## rocksalt samarium(II) sulfide, explicit 4f valence electrons
DFT-PBE results
elastic stiffness c44: 29.8 GPa
elastic stiffness c66: 29.8 GPa
lab value: C44 25.5 GPa

## zincblende mercury(II) telluride
DFT-r2SCAN results
elastic stiffness c44: 20.6 GPa
elastic stiffness c66: 20.6 GPa
lab value: C44 21.2 GPa (300 K)